{"formula": "hexagonal Ni6HgIn", "sg": "P-6m2", "xc": "r²SCAN+rVV10", "volume [Å³ per atom]": 12.6}
{"formula": "milotaite (PdSbSe)", "xc": "r2SCAN", "volume [Å³ per atom]": 21.7, "lab value": "volume = 21.02 Å³/atom (diffraction)"}
{"formula": "rhombohedral Li2VF6", "sg": "R-3", "xc": "r²SCAN+rVV10", "remark": "the magnetic order is undecided", "net magnetic moment [μB per atom]": 0.11}
{"formula": "monoclinic Ni7PtGa16S32", "sg": "C2/m", "xc": "r²SCAN+U+rVV10", "bulk modulus [GPa]": 45}
{"formula": "monoclinic Ag2BeSiSe2S2", "sg": "Pc", "xc": "r²SCAN+rVV10", "bulk modulus [GPa]": 69}
{"formula": "trigonal Ca3Ga3SbSi2O14", "sg": "P321", "case": "(20-21) surface", "xc": "r2SCAN", "remark": "may be polar", "surface energy [J/m²]": 1.41}
{"formula": "tetragonal Zr3SnO8", "sg": "P-4m2", "case": "(101) surface", "xc": "r2SCAN", "surface energy [J/m²]": 1.04}
{"formula": "tetragonal ordered Mg0.75Zn0.25O", "sg": "I4/mmm", "case": "(100) surface", "xc": "r²SCAN+rVV10", "surface energy [J/m²]": 1.21}
{"formula": "monoclinic ordered In0.25Ga0.75Te", "sg": "Pm", "xc": "r²SCAN+rVV10", "volume [Å³ per atom]": 31.9}
{"formula": "rhombohedral Pb16HgZr15O48", "sg": "R3", "case": "(01-12) surface", "xc": "r2SCAN", "remark": "perhaps lowered by a distortion", "surface energy [J/m²]": 0.86}
{"formula": "tetragonal Li2BeSiSe4", "sg": "I-4", "xc": "r2SCAN", "formation energy [eV per atom]": -1.00}
{"formula": "trigonal magnesium gallium oxide", "sg": "P-3m1", "case": "(0001) surface", "xc": "r²SCAN+rVV10", "ionization potential [eV]": 6.56}
{"formula": "triclinic AuGe7V16O48", "sg": "P-1", "xc": "r²SCAN+U", "remark": "the magnetic order is undecided", "largest atomic moment [μB]": 0.84, "magnetisation [T]": 0.14, "lead of parallel spins over the best other order [meV per magnetic atom]": 0.0}
{"formula": "tetragonal LiTmZrSe4", "sg": "P4122", "xc": "r²SCAN+rVV10", "remark": "4f moments left out", "net magnetic moment [μB per atom]": 0.00}
{"formula": "rhombohedral K2Sr2Mg5Ti2Sb6TeO30", "sg": "R3", "xc": "r²SCAN+rVV10", "volume [Å³ per atom]": 12.8}
{"formula": "tetragonal Pd5AgAu3In", "sg": "P4/nmm", "case": "(115) surface", "xc": "r2SCAN", "work function [eV]": 4.96}
{"formula": "trigonal Co2GaGe2", "sg": "P-3m1", "case": "(01-11) surface, nonmagnetic calculation", "xc": "PBEsol", "surface energy [J/m²]": 1.36}
{"formula": "orthorhombic NaCuAl2S4", "sg": "Pmn21", "xc": "HSE06", "calculated band gap [eV]": 3.15}
{"formula": "monoclinic zirconium(IV) sulfide", "sg": "P21/m", "case": "(001) surface", "xc": "r²SCAN+rVV10", "work function [eV]": 4.77, "lab value": "ZrS2 (P-3m1): work function = 5.2 eV (single crystal, (001) face, photoemission)"}
{"formula": "cubic Hf2RePt", "sg": "Fm-3m", "case": "(111) surface", "xc": "r2SCAN", "work function [eV]": 3.84}
{"formula": "Al2S3", "sg": "I41/amd", "xc": "vdW-DF3-opt2", "density [g/cm³]": 2.69, "energy above competing phases [meV/atom]": -54, "lab value": "Al2S3 (wurtzite): density = 2550 kg/m³"}
{"formula": "trigonal ScBr2", "sg": "P-3m1", "case": "(0001) surface", "xc": "r²SCAN+D4", "work function [eV]": 3.31}
{"formula": "orthorhombic AlSiO2(AsO4)", "sg": "P212121", "xc": "r²SCAN+rVV10, without spin-orbit coupling, over all directions", "mean electron effective mass [electron masses]": 0.61}
{"formula": "monoclinic silver(II) pyrosulfate", "sg": "C2/c", "case": "(110) surface, on: cation", "xc": "r2SCAN", "adsorption energy of H2O on a metal or metalloid ion [eV]": -0.60, "adsorption energy of NH3 on a metal or metalloid ion [eV]": -1.18, "adsorption energy of H2O on a metal or metalloid ion less that of NH3 [eV]": 0.58}
{"formula": "orthorhombic BaSnN2", "sg": "P212121", "xc": "HSE06", "calculated least direct gap [eV]": 2.67, "calculated band gap with spin-orbit coupling [eV]": 2.63}
{"formula": "MgCdO2", "sg": "R-3m", "xc": "HSE06", "calculated least direct gap [eV]": 3.44, "density [g/cm³]": 6.27, "energy above competing phases [meV/atom]": 60}
{"formula": "monoclinic La6Ac2O10NF", "sg": "P2/m", "xc": "r2SCAN", "density [g/cm³]": 7.18, "energy above competing phases [meV/atom]": 41, "cohesive energy [eV/atom]": 6.72}
{"formula": "orthorhombic Ru4Al2Si", "sg": "Pnma", "xc": "r2SCAN", "volume [Å³ per atom]": 13.1}
{"formula": "orthorhombic MgPtGa2", "sg": "Cmcm", "case": "(112) surface", "xc": "r2SCAN", "surface energy [J/m²]": 1.05}
{"formula": "tetragonal Li2AcInSe4", "sg": "I-42m", "xc": "r2SCAN", "calculated least direct gap [eV]": 2.66}
{"formula": "hexagonal hafnium mononitride", "sg": "P63/mmc", "xc": "r2SCAN", "density [g/cm³]": 13.75, "cohesive energy [eV/atom]": 7.49, "states at Fermi level [per eV per atom]": 0.099, "lab value": "HfN (NaCl type, Fm-3m): cohesive energy = 7.99 eV per atom; HfN (fcc, Fm-3m): density = 13.94 g/cm³"}
{"formula": "alpha-PbO2-type germanium oxide", "case": "face: (1 1 1), rich: Ge", "xc": "r2SCAN", "surface energy of the lowest termination of (111) at the Ge-rich limit [J/m²]": 0.90}